DFT results

formula	space group	case	theory	remark	highest-frequency Γ mode without LO–TO splitting [cm-1]	lab value
KNa₂MgH₅	Immm	-	PBEsol	without LO-TO splitting	1429	-
AuZn	P-6m2	-	PBEsol	without LO-TO splitting	163	-
Ta₅Pd₂	I4/mmm	-	r²SCAN	without LO-TO splitting	188	-
ZrTi₄VN₆	R3	-	PBEsol	without LO-TO splitting	717	-
Al₅N₃O₃	Pmm2	-	PBEsol	without LO-TO splitting	998	-
Pd₂PtSn	P4/mmm	-4.5% biaxial strain in the (001) plane, other dimensions held	r²SCAN	without LO-TO splitting	251	-
Ta3W2Mo	P4/mmm	-	EAM (force field)	without LO-TO splitting	203	-
LaPt₃Al₂	P6/mmm	-	PBEsol	without LO-TO splitting	376	-
CaCd₂Ag₂	I4/mmm	-	PET-OMat-S (machine-learned potential)	without LO-TO splitting	155	-
calcium metaniobate	C2/m	-	r²SCAN	without LO-TO splitting	862	CaNb2O6 (Pbcn): highest zone-centre phonon = 904 cm⁻¹ (powder, FT-Raman at room temperature)
MgCu2SiSeTe3	Cm	+2.25% biaxial strain in the (001) plane, other dimensions held	HISS	without LO-TO splitting	386	-
Y₃GaN	Pm-3m	-	MACE-MPA-0 (machine-learned potential)	without LO-TO splitting	339	-